Crystal; Space group; System; Method; Remark; Result; lab value
tantalum bismuth vanadium oxide TaBiV2O10; P4; -; SevenNet-l3i5 (machine-learned potential); without LO-TO splitting; highest optical phonon frequency at Γ 927 1/cm; -
Ga4TeSe2S; P3m1; -; PBE+D3(BJ); -; CBM effective mass 0.12 mₑ; -
Cu2Fe4V6O17; Cm; -; PBE+U; -; E_form -1.93 eV/atom; -
cobalt chromium oxide CoCr3O7; R-3; -; PBE+U; -; cell volume per atom 11.4 Å³/atom; -
As2GaAl2N5; R3m; -; PET-OMAD-S (machine-learned potential); -; E_form -0.27 eV/atom; -
Ga3AsSb2; I-4m2; -; PET-OMAD-S (machine-learned potential); -; "elastic tensor component C44 39.43 GPa; VRH Poisson's ratio 0.261; calculated Vickers hardness (empirical relation) 4.536 GPa; speed of sound (longitudinal, polycrystalline) 4.106 km s⁻¹; polycrystalline transverse sound velocity 2.335 km s⁻¹; Debye characteristic temperature from elastic data 259.2 K"; -
PbMnAs2; R3m; at 4 GPa; DFT (PBEsol); -; "DOS within ~0.2 eV of E_F 0.571 states/eV per atom; mean carrier speed at the Fermi energy 4.163 10⁵ m/s; spin polarization around the Fermi energy -7.23 %; largest atomic spin magnetic moment 3.252 μ_B"; -
barium calcium hafnium oxide BaCaHf2O6; I-42m; at 4.5 GPa; DFT (PBE); -; cell volume per atom 13.6 Å³/atom; -
KScAg4O4; I-4m2; at 5 GPa; DFT (LDA); -; calculated band-gap energy 1.04 eV; -
molybdenum rhenium telluride MoReTe4; P-6m2; -; rev-vdW-DF2; -; cell volume per atom 25.5 Å³/atom; -
potassium indium telluride KInTe2; I4/mcm; -; DFT (r2SCAN); -; E_form -0.89 eV/atom; -
Nb4CN2; I4/mmm; -; WC; -; DOS within ~0.2 eV of E_F 0.468 states/eV per atom; -
CsBrF6 (caesium hexafluorobromate); R-3; uniaxial [0001] strain of -1.5%; DFT (PBEsol); -; ε(0) 6.6; -
LaBiAl2O6; P4/mmm; -; LAK; doubtful; directionally averaged hole effective mass (harmonic mean) 1.271 mₑ; -
NiS (nickel monosulfide); Fm-3m; -0.5% biaxial strain parallel to (001); revPBE; -; "DOS at E_F 0.723 states/eV per atom; mean carrier speed at the Fermi energy 6.413 10⁵ m/s; strain energy 0.389 meV per atom; avg. in-plane stress (+ = tension) -1.362 GPa"; -
Sn2Ge2SeTe3; Pm; uniaxial [100] strain of -0.75%; GW (G₀W₀@PBE); -; calculated band-gap energy 0.27 eV; -
CuO (copper(II) oxide); P63/mmc; +2% biaxial strain parallel to (0001); PBE+D3(BJ); doubtful; DOS within ~0.4 eV of E_F 1.023 states/eV per atom; -
tantalum tungsten molybdenum phosphide TaWMoP3; Cm; -; vdW-DF-cx; -; E_form -0.69 eV/atom; -
Ge4S2SeTe; I-4m2; -; DFT (PBE); -; "unit-cell edge length a 5.677 Å; c-axis lattice parameter 11.25 Å; ρ_calc 5.142 g cm⁻³; mean nearest-neighbor separation 2.723 Å; shortest bond length from Se to its first coordination sphere 2.843 Å; distance from Se to its farthest first-shell neighbor 2.906 Å"; -
tantalum niobium nitride TaNbN; P4/nmm; uniaxial [110] strain of +0.8%; SevenNet-0 (machine-learned potential); -; "strain energy 0.483 meV per atom; applied uniaxial stress (σ > 0 for tension) 1.496 GPa"; -
strontium ruthenium tin oxide Sr2RuSnO6; P4/mmm; -; LAK; -; "DOS within ~0.2 eV of E_F 0.125 states/eV per atom; spin polarization around the Fermi energy -96.13 %; largest atomic spin magnetic moment 1.436 μ_B"; -
ZnPbO2; P4mm; +1.6% uniaxial strain along [110]; rev-vdW-DF2; -; calculated band-gap energy 1.58 eV; -
TiSi3O8; I-42d; atomic ordering with I-4 symmetry; r2SCAN+D3(BJ)-ATM; -; energy relative to the P-4m2 ordering -15.59 meV per atom; -
shandite-type Sn2Ni3S2; R-3m; -1% biaxial strain parallel to (10-10); DFT (PBEsol); -; cell volume per atom 15.6 Å³/atom; unstrained Sn2Ni3S2 (R-3m): volume 16.25 Å³/atom (diffraction)